{"compound": "Fe2Al3", "space_group": "P-3m1", "system": "on the lattice of Fe2Ga3", "method": "HSE06", "lowest optical phonon at the zone centre (negative if imaginary) [cm⁻¹]": 20.81}
{"compound": "intermetallic CuAl7", "space_group": "P4/mmm, #123", "system": "on the lattice of AgAl7", "method": "AM05", "remark": "doubtful", "density of states within about 0.2 eV of the Fermi level [states/eV per atom]": 0.372}
{"compound": "intermetallic VAu", "space_group": "P21/m, #11", "method": "r²SCAN", "remark": "without LO-TO splitting", "top optical phonon [cm-1]": 275}
{"compound": "L21 AlNi2Ta", "method": "r²SCAN", "density [g/cm³]": 10.34, "mean distance to the nearest neighbour [Å]": 2.570, "lattice constant a [Å]": 5.935, "mean distance from the Ta site to its 8 nearest neighbours [Å]": 2.570, "observed": "a = 5.949 Å (Cu2MnAl type)"}
{"compound": "AlTlSb2", "space_group": "I-42d", "method": "r²SCAN", "energy of formation [eV/atom]": -0.08}
{"compound": "ZnBe2MgSe2S2", "space_group": "P2, #3", "method": "PBEsol+U", "calculated band gap [eV]": 2.52}
{"compound": "zinc diphosphide (ZnP2)", "space_group": "Pna21, #33", "method": "LDA", "mean electron mass [m_e]": 0.49}
{"compound": "silver thioaluminate (AgAlS2)", "space_group": "P42/m, #84", "system": "on the lattice of AgAlSe2", "method": "PBEsol", "remark": "without LO-TO splitting", "top optical phonon [cm-1]": 487}
{"compound": "intermetallic ZrRh2Li", "space_group": "P4/mmm, #123", "method": "PET-OMat-S (machine-learned potential)", "remark": "without LO-TO splitting", "top optical phonon [cm-1]": 431}
{"compound": "cadmium mercury telluride CdHg3Te4", "space_group": "I-42m, #121", "system": "at 2 GPa", "method": "LAK", "volume [Å³/atom]": 36.0}
{"compound": "hexagonal boron nitride", "system": "-1.5% uniaxial strain along [1-100]", "method": "GFN1-xTB (tight binding)", "remark": "without LO-TO splitting", "top optical phonon [cm-1]": 1298, "observed": "unstrained BN (hexagonal, P63/mmc): highest zone-centre phonon = 1370 cm⁻¹ (Lorentz oscillator parameters from literature infrared data)"}
{"compound": "intermetallic La2RhPtGa6", "space_group": "Amm2, #38", "method": "rev-vdW-DF2", "remark": "doubtful: it includes the strain energy of another functional's geometry", "energy of formation [eV/atom]": -0.75}
{"compound": "TiLaBN", "space_group": "P4/nmm, #129", "method": "MACE-MPA-0 (machine-learned potential)", "bulk modulus [GPa]": 134}
{"compound": "PbTa2O6", "space_group": "P4/mmm", "system": "+2.25% uniaxial strain along [001], other dimensions held", "method": "r2SCAN0", "calculated smallest direct gap [eV]": 4.748}
{"compound": "boron(III) bromide (BBr3)", "space_group": "P63/m, #176", "system": "at 3 GPa", "method": "PBEsol+D3", "remark": "without LO-TO splitting", "top optical phonon [cm-1]": 800}
{"compound": "titanium molybdenum nitride TiMoN2", "space_group": "I41/amd, #141", "method": "HSE06", "calculated band gap [eV]": 0.00}